DFT results

Al6 O12 W1 in #2 | HSE06 | calculated minimum direct band gap: 3.68 eV | calculated density: 5.18 g/cm³ | decomposition energy ΔE_d (compound minus competing phases): 77 meV per atom
Br6 Ga1 Ho1 in #12 | r2SCAN+rVV10 (remark: 4f levels left out) | calculated minimum direct band gap: 3.92 eV
Hf3Ni3Bi4 in I-43d | HSE06 | calculated minimum direct band gap: 1.00 eV | calculated E_g^SOC: 0.66 eV
Al4 F22 H8 N2 Rb3 Ta1 in #1 | HSE06 | calculated minimum direct band gap: 6.52 eV | calculated density: 3.31 g/cm³
O6 Os2 Ra1 in #2 | HSE06 | calculated minimum direct band gap: 1.66 eV
Be1 Cd2 Te3 in #36 | r2SCAN+rVV10 | calculated minimum direct band gap: 1.93 eV
GeV2O6 in P42/mnm | r2SCAN+U | calculated minimum direct band gap: 1.28 eV
Li2Ag2MgBeSi2S8 in P1 | r2SCANh | calculated minimum direct band gap: 4.22 eV | calculated density: 3.01 g/cm³
Al1 Cd1 Sb1 Se1 in #9 | HSE06 | calculated minimum direct band gap: 1.58 eV
BaSiO3 in P212121 | HSE06 | calculated minimum direct band gap: 6.50 eV
B-type lutetia, non-spin-polarized | r²SCAN | calculated minimum direct band gap: 4.57 eV [expt.: Lu2O3 (Ia-3): band gap = 5.79 eV (optical spectra)]
Ru3 Te5 in #14 | r2SCAN+rVV10 | calculated minimum direct band gap: 0.28 eV
Li8AsCl5 in C2/m | HSE06 | calculated minimum direct band gap: 4.01 eV | calculated E_g^SOC: 3.94 eV
Ge1 O4 Tc1 in #13 | HSE06 | calculated minimum direct band gap: 2.85 eV
beryllium silicate (Be2SiO4) in #122 | HSE06 | calculated minimum direct band gap: 8.12 eV [expt.: Be2SiO4 (R-3): band gap = 8.5 eV (single crystal, 300 K, estimate from VUV reflection and luminescence excitation spectra)]
Cu3 Ga3 In2 P2 S6 in #217 | HSE06 | calculated minimum direct band gap: 1.88 eV
Fe6O11H4 in C2 | r2SCAN+U+rVV10 | calculated minimum direct band gap: 2.28 eV
cesium metaphosphate (CsPO3) in #19 | r2SCAN0 | calculated minimum direct band gap: 8.35 eV | calculated density: 3.81 g/cm³ | decomposition energy ΔE_d (compound minus competing phases): -89 meV per atom
Mo1 Na1 O6 Re2 in #2 | r2SCAN+rVV10 | calculated minimum direct band gap: 1.13 eV
Cu1 Fe1 In1 O4 in #10 | HSE06+D3 | calculated minimum direct band gap: 3.15 eV | calculated density: 6.19 g/cm³ | decomposition energy ΔE_d (compound minus competing phases): 31 meV per atom
Fe1 Mo1 O3 in #12 | r2SCANh | calculated minimum direct band gap: 1.06 eV | calculated density: 5.88 g/cm³
S2 Sc2 Se1 in #12 | HSE06 | calculated minimum direct band gap: 1.96 eV
Ag1 F6 Fe1 Rb1 in #119 | r2SCAN+U | calculated minimum direct band gap: 0.95 eV
Li7SbS2 in Imm2 | HSE06 | calculated minimum direct band gap: 1.65 eV | calculated E_g^SOC: 1.63 eV